ZnSeO3 (Pnma) by r²SCAN+rVV10 → volume 11.3 Å³ per atom; vs experiment: ZnSeO3 (Pbca): volume = 13.40 Å³/atom (diffraction)
BrF3 (P2_12_12_1) by r²SCAN+D4 → volume 16.8 Å³ per atom; vs experiment: BrF3 (Cmc21): volume = 16.07 Å³/atom (diffraction)
LiGeClF2 (P2_1/m) by r²SCAN+rVV10 → volume 16.5 Å³ per atom
NaMgBO3 (P2_13) by DFT (r2SCAN) → volume 11.3 Å³ per atom; vs experiment: NaMgBO3 (C2/c): volume = 10.02 Å³/atom (295 K, diffraction)
MoCoNi2 (I4/mmm) by DFT-PBEsol → volume 11.3 Å³ per atom
MgAlSi (P-62m) by DFT (r2SCAN) → volume 17.6 Å³ per atom
InSBr (Pmmn) by optB86b-vdW → volume 26.4 Å³ per atom
Ba3ReN3 (P6_3/m) by r²SCAN+rVV10 → volume 23.4 Å³ per atom
KGaTe2 (I-42d) by r²SCAN+rVV10 → volume 35.1 Å³ per atom
(S2Cl2)(I2) (C2/c) by rev-vdW-DF2 → volume 34.3 Å³ per atom
Rb2ZrTe2Se (Cmc2_1) by r²SCAN+rVV10 → volume 40.1 Å³ per atom
LaScF6 (R-3m) by DFT (r2SCAN) → volume 13.0 Å³ per atom
CsCu4P2 (R-3m) by DFT (r2SCAN) → volume 18.1 Å³ per atom
MgPtGe (Pnma), no spin by DFT (r2SCAN) → volume 17.0 Å³ per atom
RbSmTe2 (R-3m) by r²SCAN+rVV10 → volume 38.2 Å³ per atom
Cu3Sb (Fm-3m) by DFT (r2SCAN) → volume 14.7 Å³ per atom
antiperovskite Sc3InB (Pm-3m) by DFT (LDA) → volume 19.2 Å³ per atom; vs experiment: volume = 18.96 Å³/atom (diffraction)
Li2AlGe (F-43m) by DFT (r2SCAN) → volume 16.1 Å³ per atom
CsRbCoH5 (Ama2) by DFT (r2SCAN) → volume 17.3 Å³ per atom
KNbO2 (P63/mmc) by r²SCAN+rVV10 → volume 12.5 Å³ per atom
CsInSiS4 (P4/nbm) by r²SCAN+rVV10 → volume 30.4 Å³ per atom
CuGaSi2As4 (Pc) by DFT (r2SCAN) → volume 21.0 Å³ per atom
MgAs2O4 (P4_2/mbc) by DFT (r2SCAN) → volume 14.0 Å³ per atom
Y3Zn11 (Immm) by DFT (r2SCAN) → volume 17.4 Å³ per atom
Rb2SnI6 (Fm-3m) by r²SCAN+rVV10 → volume 42.3 Å³ per atom; vs experiment: volume = 43.36 Å³/atom (diffraction)
YSeS (Cmcm) by r²SCAN+rVV10 → volume 23.0 Å³ per atom
Zn4TiSnO8 (Pmc2_1) by DFT (r2SCAN) → volume 11.2 Å³ per atom
HfOsBe2 (Amm2) by DFT (r2SCAN) → volume 12.3 Å³ per atom
Zr3Co (Cmcm) by DFT (r2SCAN) → volume 19.9 Å³ per atom; vs experiment: volume = 19.83 Å³/atom (diffraction)
Sc3OsC4 (Immm) by DFT-PBEsol → volume 11.3 Å³ per atom; vs experiment: volume = 11.51 Å³/atom (293 K, diffraction)
LiNiB (Cmcm) by DFT (r2SCAN) → volume 11.2 Å³ per atom
Li3BN2 (C2/m) by r²SCAN+rVV10 → volume 9.1 Å³ per atom; vs experiment: Li3BN2 (P42/mnm): volume = 9.45 Å³/atom (diffraction)